Q: What does GGA-PBEsol give for MgZn2Se3 [P3m1] (remark: without LO-TO splitting)?
A: The ω_max(Γ) is 309 cm^-1.

Task: estimate the PET-OMAD-S (machine-learned potential) result for Ge4SSe2Te [C2/m] (remark: without LO-TO splitting).
Answer: ω_max(Γ) 181 cm^-1

Q: What does PBE+D3(BJ) give for WMoS2Se2 [P3m1] ((0001)-plane biaxial strain: +2%) (remark: without LO-TO splitting)?
A: The ω_max(Γ) is 429 cm^-1.

Q: What does PET-OMat-S (machine-learned potential) give for NiAs-type molybdenum mononitride [P6_3/mmc] (at 7.5 gigapascals) (remark: without LO-TO splitting)?
A: The ω_max(Γ) is 581 cm^-1.

Experiment gives unstrained GaAs (F-43m) a highest zone-centre phonon of 267.5 cm⁻¹ (zone-centre TO phonon).
Q: What does MACE-MPA-0+D3(BJ) (machine-learned potential) give for gallium arsenide (cell parameters taken from GaP) (remark: without LO-TO splitting)?
A: The ω_max(Γ) is 296 cm^-1.

Task: estimate the LDA result for InAlSe3 [R32] (remark: without LO-TO splitting).
Answer: ω_max(Γ) 296 cm^-1

Task: estimate the SevenNet-l3i5 (machine-learned potential) result for Nb8C5 [R-3m] (remark: without LO-TO splitting).
Answer: ω_max(Γ) 602 cm^-1

Q: What does GGA-PBEsol give for Ti2MoCo [P4/mmm] (remark: without LO-TO splitting)?
A: The ω_max(Γ) is 304 cm^-1.

Experiment gives ZrO2 (monoclinic, P21/c) a highest zone-centre phonon of 757 cm⁻¹ (highest Raman-active mode, Raman spectroscopy).
Task: estimate the PET-MAD-S 1.6 (machine-learned potential) result for cubic zirconium dioxide (remark: without LO-TO splitting).
Answer: ω_max(Γ) 576 cm^-1

Task: estimate the r²SCAN result for Th2Al [I4/mcm] (remark: without LO-TO splitting).
Answer: ω_max(Γ) 272 cm^-1

Task: estimate the GGA-PBEsol result for InGaAl2N4 [I-4] (remark: without LO-TO splitting).
Answer: ω_max(Γ) 704 cm^-1

Task: estimate the GFN1-xTB (tight binding) result for a two-dimensional (2D) nanosheet of WMoS4 (remark: without LO-TO splitting).
Answer: ω_max(Γ) 433 cm^-1

Task: estimate the LDA result for a sheet of Bi2Se2Te (-0.8% biaxial strain in its plane) (remark: without LO-TO splitting).
Answer: ω_max(Γ) 178 cm^-1

Task: estimate the GGA-PBE result for CdZnS2 [R3m] (remark: without LO-TO splitting).
Answer: ω_max(Γ) 308 cm^-1

Q: What does GGA-PBE give for sodium arsenide [Fm-3m] (remark: without LO-TO splitting)?
A: The ω_max(Γ) is 174 cm^-1.

As measured, InSe (γ (3R), R3m) has a highest zone-centre phonon of 225 cm⁻¹ (single crystal, A1 nonpolar mode, Raman scattering).
Q: What does r2SCAN+D3(BJ) give for monoclinic InSe [C2/m] (remark: without LO-TO splitting)?
A: The ω_max(Γ) is 222 cm^-1.